First-principles data

With r2SCAN, we obtain for NiPt in I41/amd a density of states within about 0.2 eV of the Fermi energy of 1.066 states/eV per atom, an avg. Fermi velocity v_F of 3.144 10⁵ m/s, a spin polarisation of the electronic states near the Fermi level of -67.32 %, a largest atomic spin magnetic moment of 0.884 μ_B and an orbital moment of the most magnetic element of 0.005 μ_B. Measurements on Ni0.5Pt0.5 (alloy, Fm-3m) find an ordered moment of 0.28 μB (for Ni, magnetic diffuse neutron scattering).
With LDA, we obtain for the (100) surface of WMo2Ge4Si2 in Fmm2 (9.2 Å film) a work function of 4.62 eV.
Calculations on Sb4As2S3Se6 in P-1 with r2SCAN+D3(BJ) yield a mean interatomic distance between arsenic and its 6 nearest neighbouring atoms of 2.762 Å.
With r2SCAN-L, we obtain for the point defect v_V[0] in VCr3 in P4/mmm (V-rich environment, 32 atoms per supercell) (remark: doubtful: it includes the strain energy of another functional's geometry) an energy of formation of 3.90 eV.
With r2SCAN, we obtain for Y2SnTe4 in P-1 a lattice parameter a of 4.412 Å, a b lattice parameter of 7.640 Å and a lattice parameter c of 8.555 Å.
Calculations on Li2BaSiTe4 in I-42m with HSE06 yield a calculated widest band gap in the vicinity of the Fermi level of 1.414 eV and a calculated occupied-unoccupied gap of 1.414 eV.
With LDA, we obtain for the point defect V_Cd[0] (site 3 of 3) in ordered Cd0.75Hg0.25Te in P3m1 (32 atoms per supercell) (remark: doubtful: the moment doesn't fit the electron count, so bands are partly filled on this k-mesh) a cell spin magnetic moment of 0.519 μ_B and a largest atomic spin magnetic moment of 0.113 μ_B.
With r2SCAN, we obtain for the (10-10) surface of Mg2FeGa3 in P63/mmc (13.5 Å film) (remark: doubtful) a work function of 3.75 eV.